Formula & Symmetry & System & experimental value & Method & Remark & Result \\
\hline
Be8SeO7 & P3m1 & - & - & r2SCAN & - & lattice thermal conductivity (κ_xx + κ_yy + κ_zz)/3 at 300 K 15.01 W/(m K); κ_ph(300 K) perpendicular to the c axis 13.55 W/(m K); lattice thermal conductivity κ_L along c at 300 K 17.93 W/(m K); average lattice thermal conductivity of the isotopically pure crystal at 300 K 15.38 W/(m K) \\
TaPtAl2 & Cmmm & - & - & PBEsol & - & electronic DOS in a window of about ±0.4 eV centered on the Fermi energy 0.440 states/eV per atom; frequency of the highest optical mode at Γ in the computed cell 343.6 1/cm \\
MnFeB2 & Amm2 & +1.5% (001) biaxial strain & - & AM05 & - & cell volume per atom 8.1 A^3/atom \\
Ba4Ta2O9 & P63/m & - & - & r²SCAN+D3(BJ)-ATM & - & static dielectric constant κ 16.8 \\
CsAg2RhF6 & R-3 & +0.8% uniaxial strain along [11-20] & - & PET-OMat-S (machine-learned potential) & - & cell volume per atom 18.5 A^3/atom \\
Co2RuSn & Fm-3m & - & - & HSE12s & - & electronic DOS in a window of about ±0.2 eV centered on the Fermi energy 0.298 states/eV per atom; spin polarization near the Fermi level -19.31 %; maximum atom-resolved spin moment 2.190 μB \\
TiSiO4 & Cmmm & - & - & N12 & - & direction-averaged hole mass m_h (harmonic mean) 1.952 m_0; G_Hill 155.8 GPa; isotropic Young's modulus in the Voigt–Reuss–Hill (VRH) scheme 391.0 GPa; Poisson's ratio from the Hill-averaged bulk and shear moduli 0.255; polycrystalline longitudinal sound velocity 10.45 km s⁻¹ \\
Pb3CdSe4 & C2/m & - & - & GFN1-xTB (tight binding) & - & cell volume per atom 25.6 A^3/atom \\
In4NP2As & Pm & - & - & PBEsol & - & frequency of the highest optical mode at Γ in the computed cell 484.5 1/cm \\
TiPdZn2 & Imm2 & - & - & r2SCAN & - & electronic DOS in a window of about ±0.4 eV centered on the Fermi energy 0.463 states/eV per atom \\
Mg3TiPd4 & P4/mmm & - & - & HSEsol & doubtful & electronic DOS in a window of about ±0.2 eV centered on the Fermi energy 0.352 states/eV per atom \\
MnNiCu2 & I4/mmm & constrained to the MnPtCu2 lattice & - & vdW-DF-cx & - & electronic DOS in a window of about ±0.2 eV centered on the Fermi energy 0.481 states/eV per atom; Fermi velocity averaged over the Fermi surface 4.988 10⁵ m/s; spin polarization near the Fermi level -28.24 %; maximum atom-resolved spin moment 3.668 μB \\
ScNbS4 & P2/c & - & - & HSE06 & - & calculated minimum vertical band gap 1.304 eV \\
Sr2FeNbO6 & Fm-3m & - & - & r2SCAN & not the ground state & enthalpy of formation -2.86 eV atom⁻¹ \\
K2TeS3 & Cc & - & K2TeS3 (P21/c): volume 31.75 Å³/atom (293 K, diffraction) & r2SCAN & - & cell volume per atom 31.6 A^3/atom \\
GaAs & P42/mnm & +1.2% biaxial strain in the (001) plane & unstrained GaAs (F-43m): band gap 1.43 eV (bulk) & evGW0@r²SCAN & - & calculated electronic band gap 1.23 eV \\